First-principles data

Within SG4, cesium lanthanum bismuth telluride (Cs2LaBiTe4) (space group P2/m) is found to have a mean electronic dielectric constant ε∞ of 8.062 and a static refractive index n(0) averaged over directions of 2.839.
germanium(IV) nitride (space group I-43d) was studied in DFT-LDA, where its mean electronic dielectric constant ε∞ equals 5.703, its static refractive index n(0) averaged over directions equals 2.388 and its extraordinary minus ordinary refractive index equals 0.000. In experiments on Ge3N4 (Fd-3m), the refractive index is 2.4 (Brillouin scattering combined with laser ultrasonics).
Within r²SCAN+D3(BJ)-ATM, strontium indate (space group Cmcm) is found to have a mean electronic dielectric constant ε∞ of 4.300 and a static refractive index n(0) averaged over directions of 2.074.
Within r2SCAN meta-GGA, orthorhombic BaSi2 (space group Pnma) (+1.6% biaxial strain in the (010) plane) (remark: doubtful) is found to have a mean electronic dielectric constant ε∞ of 9.943 and a static refractive index n(0) averaged over directions of 3.153.
Within r2SCAN meta-GGA, Cd2HgSSe2 (space group Cmc2_1) (remark: doubtful) is found to have a mean electronic dielectric constant ε∞ of 7.346 and a static refractive index n(0) averaged over directions of 2.710.
Mg2SiTe3Se (space group Cm) was studied in r2SCAN meta-GGA, where its mean electronic dielectric constant ε∞ equals 5.486 and its static refractive index n(0) averaged over directions equals 2.342.
indium gallium aluminum nitride (In2GaAl2N5) (space group R3m) (uniaxial strain ∥ [1-100]: +1%) was studied in r2SCAN meta-GGA (remark: doubtful), where its mean electronic dielectric constant ε∞ equals 5.763 and its static refractive index n(0) averaged over directions equals 2.401.
Within r²SCAN+D3(BJ), Cu2SiS3 (space group Cmc2_1) (+2.25% biaxial strain parallel to (010)) is found to have a mean electronic dielectric constant ε∞ of 7.917 and a static refractive index n(0) averaged over directions of 2.814.
Rb2PbGeBr6 (space group R-3) (under an applied pressure of 3 GPa) was studied in GGA-PBEsol (remark: doubtful), where its mean electronic dielectric constant ε∞ equals 5.943 and its static refractive index n(0) averaged over directions equals 2.438.
Within r2SCAN meta-GGA, YCuSe2 (space group C2/m) is found to have a mean electronic dielectric constant ε∞ of 8.200 and a static refractive index n(0) averaged over directions of 2.864.
Mg2Zn4SSe2Te3 (space group Pm) was studied in r²SCAN+D4, where its mean electronic dielectric constant ε∞ equals 6.164 and its static refractive index n(0) averaged over directions equals 2.483.
Within r2SCAN meta-GGA, BZO (space group I4/mcm) is found to have a mean electronic dielectric constant ε∞ of 4.483, a static refractive index n(0) averaged over directions of 2.117 and an extraordinary minus ordinary refractive index of 0.001. Experiment gives BaZrO3 (Pm-3m) an electronic permittivity of 4.
Within HLE16, CaSiTeO6 (space group P-6c2) is found to have a mean electronic dielectric constant ε∞ of 3.045, a static refractive index n(0) averaged over directions of 1.745 and an extraordinary minus ordinary refractive index of -0.185.
Within GGA-PBEsol, potassium rubidium palladium oxide (KRb3Pd2O4) (space group Cm) is found to have a mean electronic dielectric constant ε∞ of 4.563 and a static refractive index n(0) averaged over directions of 2.136.
Within GGA-PBEsol, MgZnHfTiN4 (space group P2/m) (+1.2% biaxial strain parallel to (001)) (remark: doubtful) is found to have a mean electronic dielectric constant ε∞ of 10.96 and a static refractive index n(0) averaged over directions of 3.311.
niobium nitride (Nb3N5) (space group Cmcm) was studied in GGA-PBEsol (remark: doubtful), where its mean electronic dielectric constant ε∞ equals 13.42 and its static refractive index n(0) averaged over directions equals 3.664.